* LiVO8P2 in P2_1/c, no. 14: DFT-r2SCAN bulk modulus K 23 GPa
* Ga3InSb4 in P-43m, no. 215: r2SCAN+rVV10 bulk modulus K 53 GPa
* ScK3Br6 in R-3, no. 148: r2SCAN+rVV10 bulk modulus K 17 GPa
* monoclinic CaC2-II: DFT-r2SCAN bulk modulus K 56 GPa [experiment: CaC2 (CaC2-I, tetragonal, I4/mmm): bulk modulus 62 GPa (powder, in situ high-pressure XRD)]
* Sn3Al2Ag2GeS8 in P2_1, no. 4: r2SCAN+rVV10 bulk modulus K 41 GPa
* Mo2Bi5O11Cl5 in P-1, no. 2: r2SCAN+D4 bulk modulus K 43 GPa
* CaAlGeN3 in P21: r2SCAN+rVV10 bulk modulus K 167 GPa
* Ni3CoTe8 in P-3m1: r2SCAN+rVV10 bulk modulus K 54 GPa
* ZrSc2CsTe2 in P4/mmm, no. 123: DFT-r2SCAN bulk modulus K 45 GPa
* Au2Ti in I4/mmm, no. 139, treated as non-magnetic: DFT-r2SCAN bulk modulus K 169 GPa
* Ti2Sc3Si3 in P6_3/mcm, no. 193: DFT-r2SCAN bulk modulus K 100 GPa
* WTaK2O6 in Fm-3m, no. 225: DFT-r2SCAN bulk modulus K 217 GPa
* Ga5ZnPt6 in P-62m, no. 189: DFT-PBEsol bulk modulus K 158 GPa
* BiCa2Cs2Sb in P2_1/m, no. 11: r2SCAN+rVV10 bulk modulus K 23 GPa
* Ga3CdY2Ge in P-3m1, no. 164: DFT-PBEsol bulk modulus K 74 GPa
* MoMgO4 in P-1, no. 2: DFT-r2SCAN bulk modulus K 15 GPa
* Zn6Mg7TlTe7Se7 in R3, no. 146: DFT-r2SCAN bulk modulus K 46 GPa
* ZnMg3O4 in C2/m, no. 12: DFT-r2SCAN bulk modulus K 173 GPa
* TaW2Al in P4/nmm: DFT-r2SCAN bulk modulus K 215 GPa
* NaYMg2S4 in P2/c: DFT-r2SCAN bulk modulus K 65 GPa
* Al2Ru2Sc in I4/mmm, no. 139: DFT-r2SCAN bulk modulus K 165 GPa
* Ta4TiN3 in R-3m, no. 166: DFT-r2SCAN bulk modulus K 291 GPa
* Ga4ZnMgTe8 in P-4, no. 81: DFT-r2SCAN bulk modulus K 32 GPa
* skutterudite IrSb3: r2SCAN+rVV10 bulk modulus K 112 GPa [experiment: bulk modulus 105 GPa (skutterudite)]